Computed values

compound; space group; system; observed; theory; remark; result
rhombohedral Bi; -; (11-20) slab, 11.4 Å film; -; DFT (PBE); -; "mean nearest-neighbor separation 3.011 Å; slab thickness between the outermost nuclei 8.819 Å; minimum distance between any two atoms 2.924 Å"
VSiC2; R3m; (11-20) slab, 4.6 Å film; -; DFT (PBEsol); -; E_surf 2.30 J/m2
2H-SnS2; P-3m1; -; smallest direct gap 2.88 eV (CdI2 type, single crystal, forbidden direct transitions, optical absorption); PBE+D3(BJ); -; computed minimum direct band gap 1.700 eV
GaAl2As2Sb; P3m1; -; -; HSE06 hybrid DFT; -; computed minimum direct band gap 0.692 eV
2H-AlN; -; (11-20) slab, 6.2 Å film; AlN (P63mc): ionisation energy 9.5 eV (air-exposed epitaxial film, unchanged after sputter and anneal, synchrotron ARUPS); revPBE; -; VBM depth below vacuum 5.72 eV
Zn2PBr; R3m; two-dimensional crystal, 1 layer; -; PBE+D3(BJ); -; cleavage energy Ecl 0.30 J/m2
SrSnO3; Imma; nitrogen atom occupying an oxygen lattice site (3-fold site), 1 in 24; undoped SrSnO3 (Pnma): band gap 4.1 eV; r2SCAN meta-GGA; -; "computed largest gap near EF 1.240 eV; computed energy of the lowest unoccupied state relative to the highest occupied state 1.240 eV"
TiWCN; P3m1; Zr substituting for Ti, 11.1% Zr; -; DFT (PBEsol); -; "density of states within about 0.4 eV of the Fermi energy 0.437 states/eV per atom; spin polarization around the Fermi energy -3.64 %; largest local spin magnetic moment μ_spin 0.302 Bohr magnetons"
HfIr3; -; slab model of the (111) surface, about 9 Å thick; -; DFT (PBEsol); -; "lattice constant a 5.545 Å; mean nearest-neighbor separation 2.718 Å; distance between the outermost atomic planes 6.776 Å"
In2Ga2As3P; Fmm2; neutral Ga-on-In antisite, under -1% of biaxial strain in the (010) plane ({100} on the underlying tetragonal axes), 32-atom cell, from the pure elements; -; DFT (PBEsol); -; ΔEf -0.34 eV
GeBi2S2Te2; -; Cl substituting for S (6-fold site) in a sheet, 1 in 8; -; SevenNet-l3i5 (machine-learned potential); -; ΔE_sub -0.34 eV
RbKTiCl6; F-43m; antimony atom occupying a titanium lattice site, 1 in 4; -; DFT (PBEsol); -; "lattice constant a 9.854 Å; average of the 6 shortest interatomic distances from the doping site 2.503 Å; change in cell volume per atom 2.226 %"
Ga4P3N; Amm2; neutral gallium-on-phosphorus antisite defect (site 1 of 2), 32-atom cell; -; DFT-LDA; -; "mean radial displacement of the defect's first coordination shell (positive outward) 0.050 Å; largest host-atom relaxation distance 0.114 Å"
Li2SiGeTa2O10; C2; -; -; DFT-LDA; doubtful: it includes the strain energy of another functional's geometry; E_f -2.81 eV/atom
WMoSi4; C2/m; (100) surface, 15.6 Å film; -; DFT-LDA; doubtful: it includes the strain energy of another functional's geometry; E_surf 2.77 J/m2
Ru3IrO8; C2/m; neutral ruthenium vacancy (site 2 of 2), 24-atom cell, from the pure elements; -; PBE+rVV10L; doubtful: it includes the strain energy of another functional's geometry; ΔEf 4.00 eV